With r2SCAN, we obtain for ThGeO4 in I41/a (+0.75% biaxial strain in the (001) plane) a frequency of the lowest Γ-point optical mode (negative values denote imaginary frequencies) of 112.3 cm⁻¹, an orientationally averaged electronic relative permittivity εr,∞ of 4.120, a directionally averaged long-wavelength refractive index of 2.030 and an optical birefringence (extraordinary minus ordinary) of -0.005. In experiments on unstrained ThGeO4 (I41/amd), the refractive index is 1.954 (at 589 nm, along c, polarizing microscope).